## CS₂ (Cmce), at 2 gigapascals
DD-r²SCANH results
computed E_gap: 4.55 eV

## ZrRuCo₄ (F4̄3m)
PBEsol+DMFT results
computed E_gap: 0.00 eV

## Nb5Se4 (I4/m), +3% biaxial strain in the (110) plane
hybrid DFT (HSE06) results
computed E_gap: 0.00 eV
experimental value: unstrained Nb5Se4 (I4/m): band gap = 0 eV (a metal, no gap)

## PtS₂ (P2₁/c)
DFT (LDA) results
computed E_gap: 1.28 eV
experimental value: PtS2 (P-3m1): band gap = 0.95 eV (layer-type structure)

## C₆H₅I₂N (P2₁2₁2₁), biaxial ε∥ = +1%, (010) plane
HSEsol+SOC results
computed E_gap: 3.72 eV

## Cr₂C (Fddd), biaxial ε∥ = -4.5%, (001) plane
MGGAC results
computed E_gap: 0.00 eV

## Cd₂Be₃S₃Se₂ (Imm2)
TASK results
computed E_gap: 3.18 eV

## Na₅CuAs₂ (R3̄m)
GAM results
computed E_gap: 0.00 eV

## Sn₄GeTe₅ (R3̄m)
hybrid DFT (HSE06) results
computed E_gap: 0.24 eV

## N (P1̄), under uniaxial strain of -0.75% in the [010] direction
rev-vdW-DF2 results
computed E_gap: 6.61 eV
experimental value: N2 (Pa-3): optical gap = 8.5 eV (film, 6 K, VUV absorption)

## Cd₅OTe₄ (I4̄m2), at 0.5 gigapascals
DFT (r2SCAN) results
computed E_gap: 0.86 eV

## BaPtIrSi2 (I-4m2), on the lattice of BaPtIrGe2
hybrid DFT (HSE06) results
computed E_gap: 0.00 eV

## Se3Te2 (Cc), +2.4% biaxial strain in the (001) plane
r²SCAN+D3(BJ) results
computed E_gap: 1.01 eV
experimental value: Te0.4Se0.6 (alloy, P3121): band gap = 1.25 eV (film, transmittance and reflectance)

## KCN (Cc), at 1 gigapascals
hybrid DFT (HSE06) results
computed E_gap: 6.76 eV

## VSe (Pnma)
hybrid DFT (HSE06) results
computed E_gap: 0.00 eV

## BiNbO₄ (Cmc2₁), under uniaxial strain of +2% in the [100] direction
OFR2 results
computed E_gap: 2.42 eV
experimental value: unstrained BiNbO4 (phase not stated): band gap = 2.6 eV

## tetragonal U₃Si, (100) plane strained biaxially by +2.4%, remaining dimensions unchanged
hybrid DFT (HSE06) results
computed E_gap: 0.00 eV
experimental value: unstrained U3Si (I4/mcm): band gap = 0 eV (metallic, no gap)

## Ba₃Sc₂Bi₄ (C2/m), biaxial ε∥ = -1.5%, (100) plane
evGW0@r²SCAN results
remark: doubtful: the step to a band edge, which was taken from another method's bands, may not hold here
computed E_gap: 0.96 eV

## HgN₃ (P2₁/c), at 1 gigapascals
B1WC results
computed E_gap: 3.38 eV

## Ta₃Pd₂ (I4/mmm), biaxial ε∥ = -1.5%, (100) plane
DFT-PBEsol results
computed E_gap: 0.00 eV

## Nb₂WCo₄Pt (Pmmm)
DFT (r2SCAN) results
computed E_gap: 0.00 eV

## FeNiSb (P6̄2m)
hybrid DFT (HSE06) results
remark: not the ground state
computed E_gap: 0.00 eV

## Ca₂MnS₃ (P3̄m1)
r²SCAN+SOC results
remark: not the ground state
computed E_gap: 1.30 eV

## Mo₂O₂ICl₇ (P1), biaxial ε∥ = -0.75%, (100) plane
hybrid DFT (HSE06) results
computed E_gap: 1.24 eV

## W₂MoSe₃STe₂ (P1), Cm chemical order, 42% hetero-pairs
rev-vdW-DF2 results
computed E_gap: 0.73 eV

## Ag2TlSe2 (I4/mmm)
AM05 results
computed E_gap: 0.00 eV

## Cu2HgSnS2Se2 (Fmm2)
hybrid DFT (HSE06) results
computed E_gap: 0.59 eV

## inverse perovskite Sc₃InN, biaxial ε∥ = +2.4%, (111) plane
DFT (LDA) results
computed E_gap: 0.00 eV

## IrRhZnAl (P4̄3m)
hybrid DFT (HSE06) results
computed E_gap: 0.00 eV

## kesterite Cu₂ZnSnS₄, biaxial ε∥ = +2.4%, (110) plane
hybrid DFT (HSE06) results
computed E_gap: 1.37 eV

## TiTa₂SnSe₈ (P2/m)
r²SCAN+rVV10 results
computed E_gap: 0.00 eV

## CsTaBr₆ (C2/m), cell parameters taken from CsTaCl₆
r²SCAN+rVV10 results
computed E_gap: 2.14 eV